When trigonal Al₃AsBi₂ (P3m1) (cell parameters taken from Al₃AsSb₂) is calculated with DFT (r2SCAN) (remark: without LO-TO splitting), the highest zone-center phonon is 374 cm-1.

When zinc-blende AlP (F4̄3m) (biaxially strained by +2.25% in the (001) plane) is calculated with GW (G0W0@PBEsol), the calculated smallest direct gap is 3.620 eV. Experiment gives unstrained AlP (zincblende, F-43m) a smallest direct gap of 3.63 eV (4 K, optical).

We ran PW91 on WTi2VO8 (Pmmm) (-1.5% uniaxial strain along [100]) and found that its magnetic moment is 0.16 μB/atom.

When tetragonal InPt₅P (P4/mmm) (biaxially strained by +0.5% in the (110) plane) is calculated with DFT-PBE, the density of states within about 0.2 eV of the Fermi level is 0.201 states/eV per atom, the energy relative to the unstrained cell is 0.929 meV/atom and the mean in-plane stress, positive in tension is 1.863 GPa.

When trigonal Bi₄PbTe₇ (P3̄m1) is calculated with PBE+D3(BJ), the calculated band gap is 0.34 eV. When Bi4PbTe7 (P-3m1) is measured, the band gap is 0.2 eV.

When orthorhombic Fe₃Mn₂ (Fmmm) (biaxially strained by -2.4% in the (001) plane) is calculated with DFT-PBEsol, the magnetic moment is 1.50 μB/atom.

When WC-type MoN (P6̄m2) is calculated with DFT-PBEsol, the volume is 9.9 Å³/atom. Measurements on MoN (P63mc) find a volume of 10.01 Å³/atom (diffraction).

We ran DFT-PBEsol on tetragonal Tl₂V₃Sc₃C₂ (P4̄m2) (biaxially strained by +1% in the (110) plane) and found that its density of states within about 0.2 eV of the Fermi level is 0.590 states/eV per atom, its spin polarisation near the Fermi level is -3.55 % and its largest spin moment on one atom is 0.972 μB.

When cubic WN₂ (Fd3̄m) (under uniaxial strain of +1.5% in the [001] direction) is calculated with DFT-PBE (remark: doubtful), the mean electronic relative permittivity is 12.19 and the long-wavelength refractive index (mean over directions) is 3.491.

We ran DFT-PBE on orthorhombic Mo₂Nb (Fmmm) and found that its density of states within about 0.2 eV of the Fermi level is 0.551 states/eV per atom, its mean Fermi velocity is 7.567 10⁵ m/s, its shear modulus (Hill average) is 96.32 GPa, its Young's modulus (Hill average) is 253.4 GPa, its Drude plasma energy (mean over directions) is 7.792 eV and its resistivity times mean free path, ρλ (mean over directions) is 7.038 10⁻¹⁶ Ω m².

When CoNiSi4 (P4/mmm) (-2% biaxial strain in the (001) plane) is calculated with DFT-PBEsol, the volume is 12.4 Å³/atom.

We ran DFT-PBE on magnesite (MgCO₃) (R3̄c) (under uniaxial strain of +1.2% in the [112̄0] direction) and found that its lattice constant a is 4.689 Å, its lattice constant c is 15.13 Å, its density is 2.895 g/cm³, its mean distance to the nearest neighbour is 1.463 Å, its shortest distance from Mg to its first shell of neighbours is 2.122 Å and its longest distance from Mg to its first shell of neighbours is 2.144 Å. In the lab, unstrained MgCO3 (magnesite, R-3c) shows a = 4.633, c = 15.016 Å and a density of 3 g/cm³.

We ran hybrid DFT (HSE06) on tetragonal MgSrF₄ (P4/mmm) and found that its calculated smallest direct gap is 7.907 eV.

When cubic Ni₄N (P4̄3m) is calculated with DFT-PBE, the volume is 10.8 Å³/atom.

When orthorhombic Si₂GeO₆ (C222) (biaxially strained by -1.2% in the (100) plane) is calculated with SevenNet-l3i5 (machine-learned potential), the volume is 14.7 Å³/atom.

We ran DFT-PBE on LaMnO3 (R-3c) and found that its lattice constant a is 5.605 Å, its lattice constant c is 13.44 Å, its density is 6.592 g/cm³ and its mean distance to the nearest neighbour is 2.088 Å. When LaMnO3 (R-3c) is measured, a = 5.536, c = 13.367 Å (trigonal R-3c, polycrystal, XRD Rietveld) and the density is 6.785 g/cm³ (trigonal R-3c, polycrystal, XRD Rietveld).

When rhombohedral ordered ZnS₀.₅Se₀.₅ (R3m) is calculated with Stillinger-Weber (force field), the energy relative to the Pmn21 structure is 1.84 meV/atom.

We ran DFT-PBEsol on tetragonal VHfO₄ (P4̄2₁m) (collinear AFM, moments changing sign from one (100) plane to the next) (remark: doubtful) and found that its density of states within about 0.4 eV of the Fermi level is 0.528 states/eV per atom.

When FeCoPd (P3m1) is calculated with DFT-PBEsol, the magnetic moment is 1.55 μB/atom.

When GeSi3C4 (Pm) is calculated with RPBE (remark: doubtful: it includes the strain energy of another functional's geometry), the formation energy is 0.65 eV/atom.

When MgCd2NiO4 (P3m1) is calculated with DFT (LDA), the magnetic moment is 0.24 μB/atom.

We ran hybrid DFT (HSE06) on tetragonal ordered SrHf₀.₅Zr₀.₅O₃ (P4/mmm) and found that its calculated smallest direct gap is 5.330 eV.

We ran HSE06@PBE on h-BN (P6₃/mmc) and found that its calculated band gap is 4.81 eV. As measured, it has a band gap of 6.5 eV (hexagonal, approximate value).

When tetragonal Si₃C (P4̄m2) is calculated with DFT (r2SCAN), the lowest optical phonon at the zone centre (negative if imaginary) is 205.1 cm⁻¹.

We ran DFT-PBE on monoclinic ordered GeS₀.₂₅Se₀.₅Te₀.₂₅ (Cm) and found that its volume is 25.2 Å³/atom.

We ran DFT-PBEsol on tetragonal CoRuB₂ (I4̄m2) and found that its density is 8.732 g/cm³, its mean distance to the nearest neighbour is 1.957 Å, its lattice constant a is 2.933 Å, its lattice constant c is 16.06 Å and its mean distance from the Ru site to its 7 nearest neighbours is 2.288 Å.

We ran DFT-PBEsol on W3MoO12 (P4) (remark: doubtful) and found that its hole mass (harmonic mean over directions) is 1.775 m_e.

We ran SCAN on cubic PdLi₂Sb (F4̄3m) and found that its density of states within about 0.2 eV of the Fermi level is 0.293 states/eV per atom and its mean Fermi velocity is 8.534 10⁵ m/s.

When rutile NbO₂ (P4₂/mnm) is calculated with DFT-PBEsol, the density is 5.932 g/cm³, the mean distance to the nearest neighbour is 2.012 Å, the lattice constant a is 4.922 Å, the lattice constant c is 2.886 Å and the mean distance from the Nb site to its 6 nearest neighbours is 2.043 Å. When it is measured, the density is 5.9 g/cm³ (rutile type) and a = 4.84 Å (rutile).

We ran DFT (r2SCAN) on KIn2CP (P4mm) (-0.75% biaxial strain in the (110) plane) and found that its strain normal to the (110) plane is 0.236 %.

When a freestanding sheet of Sc₆SSe₄Te₄ is calculated with DFT-PBEsol, the formation energy is -1.45 eV/atom.

When cubic Al₃HfCo₄ (Im3̄m) is calculated with DFT-PBE, the formation energy is -0.50 eV/atom.